First-principles data

rhombohedral BaTiO3 in R3m
functional: rigid-ion Morse (force field)
remark: doubtful
average volume per atom: 13 Å³/atom
expt.: volume = 12.83 Å³/atom (diffraction)

hexagonal-diamond germanium, started as lonsdaleite
functional: PBE
average volume per atom: 24 Å³/atom
expt.: Ge (Fd-3m): volume = 22.64 Å³/atom (298 K, diffraction)

CaZrCd4Sb4 in P2/m
functional: PBEsol
unit cell dimension a: 6.999 Å
lattice constant b: 5.056 Å
unit cell dimension c: 7.451 Å
D_calc: 6.727 g/cm^3
average nearest-neighbor distance ⟨d_NN⟩: 2.919 Å
β (conventional cell): 91.27 deg

L12 FePd3
functional: PBEsol
remark: doubtful
density of states at the Fermi level: 0.771 states/eV per atom

monoclinic lanthanum tantalate in P2/c, +0.5% uniaxial strain along [001]
functional: r2SCAN
conduction-band effective mass: 1.64 m_0

SnGe in I-4m2, +1% uniaxial strain along [110]
functional: PBEsol
computed energy band gap: 0.0 eV

NiAu2InSn in P3m1, at 4.5 GPa
functional: LAK
electronic DOS in a window of about ±0.2 eV centered on the Fermi energy: 0.370 states/eV per atom

trigonal ordered Ga0.25Al0.75N in P3m1, +3% biaxial strain in the (0001) plane, other dimensions held
functional: PBEsol
conduction-band effective mass: 0.24 m_0

hexagonal Zr6NiTe2 in P-62m, +2.4% biaxial strain in the (0001) plane
functional: LAK
electronic DOS in a window of about ±0.2 eV centered on the Fermi energy: 0.585 states/eV per atom

cubic In4AsN3 in P-43m
functional: LDA
average volume per atom: 18 Å³/atom

CdZnF4 in I41/a
functional: PET-OMat-S (machine-learned potential)
Hill shear modulus: 14.28 GPa
Young's modulus (Voigt–Reuss–Hill average): 40.25 GPa
elastic stiffness c11: 123.3 GPa
elastic stiffness c12: 65.81 GPa
elastic stiffness c13: 48.65 GPa
elastic stiffness c33: 99.46 GPa

rhombohedral CdZnSn2O6 in R3, -2.4% biaxial strain in the (0001) plane
functional: LDA
hole effective mass m_h* harmonically averaged over directions: 2.287 m_0